DFT results

| Compound | Symmetry | Case | Method | Remark | Result | experiment |
|---|---|---|---|---|---|---|
| Mg-In compound MgIn8 | I4/mmm, no. 139 | (001) surface plane, film thickness 9.8 Å | WC | doubtful | density of states within about 0.2 eV of the Fermi level 0.390 states/eV per atom | - |
| Li-Mo-Os-Al compound LiMoOsAl | F-43m, no. 216 | - | PBEsol | - | lowest optical phonon at the zone centre (negative if imaginary) 192.1 cm⁻¹ | - |
| vanadium(11-20) surface | Im-3m, no. 229 | film thickness 10.7 Å | LDA | - | work function 5.2 eV | V (Im-3m): work function = 4.3 eV |
| tin tungsten molybdenum sulfide (SnW2MoS8) | Pmm2, no. 25 | - | r²SCAN+D3(BJ) | - | lattice constant a 3.249 Å; lattice constant b 12.22 Å; lattice constant c 5.821 Å | - |
| Ca-Pd-Au-Ag compound CaPdAuAg | I-4m2, no. 119 | (100) surface plane, film thickness 6.3 Å | HSE06 | doubtful | density of states within about 0.2 eV of the Fermi level 0.327 states/eV per atom | - |
| Sc2AsTe | P63/mmc | (11-20) surface, 9.8 Å film | LDA | - | density of states within about 0.4 eV of the Fermi level 0.534 states/eV per atom | - |
| rhenium phosphide (Re3P4) | P-1, no. 2 | W-for-Re substitution (11-fold site), 1 of 15 replaced | r²SCAN+SOC | - | density of states within about 0.4 eV of the Fermi level 0.385 states/eV per atom | - |
| alpha-lead(IV) oxide(010) surface | - | film thickness 14.8 Å | PBEsol | - | surface energy 1.0 J/m² | - |
| gadolinium iron silicide (GdFeSi) | P4/nmm, no. 129 | - | BEEF-vdW | - | density of states within about 0.4 eV of the Fermi level 0.892 states/eV per atom; spin polarisation near the Fermi level -7.11 %; largest spin moment on one atom 6.865 μB | - |
| Pt-Ni-Ga compound Pt4Ni3Ga | I4/mmm, no. 139 | (100) surface plane, film thickness 3.8 Å | HSE12s | doubtful: the cells may be in different spin or electronic states, so their differences needn't come from the stated change | work function 4.9 eV | - |
| palladium nickel germanide (PdNiGe) | P4/nmm, no. 129 | Au-for-Ni substitution, 1 of 8 replaced | r²SCAN | - | lattice constant a 3.657 Å; lattice constant c 6.246 Å; mean distance from the doped site to its 8 nearest neighbours 2.575 Å; change in volume per atom 3.157 % | - |
| AgGa4Al3 | P-1 | neutral Ga vacancy (12-fold site), 32-atom cell | MS1 | - | density of states within about 0.4 eV of the Fermi level 0.387 states/eV per atom | - |
| platinum | - | (111) slab, thickness ≈ 9 Å, Pd substituted for the outermost Pt | PBEsol | - | mean distance to the nearest neighbour 2.750 Å; height between the outermost atoms 6.732 Å; distance from a replaced site to the nearest atom of the rest of the film 2.750 Å | - |
| MgCd4O5 | I-4 | - | HSE03 | - | computed band gap 1.4 eV | - |
| Hg4CdSeTe4(010) surface | Imm2, no. 44 | film thickness 6.8 Å | HISS | - | computed band gap 1.4 eV | - |
| MnCo5Ga6 | Immm | (001) surface, 6.0 Å film | r²SCAN | doubtful | mean distance to the nearest neighbour 2.457 Å; distance between the film's outermost nuclei 4.460 Å; shortest distance between two atoms 2.410 Å | - |